Computed values

When tetragonal Sc5Pt4Sn (space group P4/mmm) is calculated with DFT-r2SCAN, the volume is 18.8 Å³ per atom.

When triclinic Na2Mn3O7 (space group P-1) is calculated with r²SCAN+U, the volume is 11.4 Å³ per atom. In the lab, it shows a volume of 11.43 Å³/atom (diffraction).

We ran DFT-r2SCAN on orthorhombic Pd2Ag2Au7 (space group Immm) and found that its volume is 17.9 Å³ per atom.

We ran r²SCAN+rVV10 on monoclinic Li(H2S)(SH) (space group C2/m) and found that its volume is 16.3 Å³ per atom.

We ran DFT-r2SCAN on rhombohedral Hf3V8Al (space group R3m) and found that its volume is 16.2 Å³ per atom.

When monoclinic Tl3Ba2NpTe6 (space group C2/m) is calculated with r²SCAN+rVV10, the volume is 38.3 Å³ per atom.

When rhombohedral MgHf3Co4 (space group R-3m) is calculated with DFT-r2SCAN, the volume is 15.2 Å³ per atom.

When AuBiSb2 (space group C2/m) is calculated with r²SCAN+rVV10, the volume is 26.8 Å³ per atom.